{"formula": "Co3 Ga2 Mn1", "sg": "P-3m1, #164", "case": "P = 3 GPa", "xc": "optB88-vdW", "density of states within about 0.4 eV of the Fermi energy [states/eV per atom]": 0.628, "spin polarisation in the vicinity of the Fermi level [%]": 40.08, "largest local magnetic moment (spin contribution) [μ_B]": 2.834}
{"formula": "L10 PdFe", "sg": "P4/mmm, #123", "xc": "WC", "remark": "not the ground state", "density of states within about 0.4 eV of the Fermi energy [states/eV per atom]": 1.237, "largest local magnetic moment (spin contribution) [μ_B]": 2.849, "measured": "ordered moment = 3.01 μB (for Fe, extrapolated from room temperature to 0 K, by neutron diffraction)"}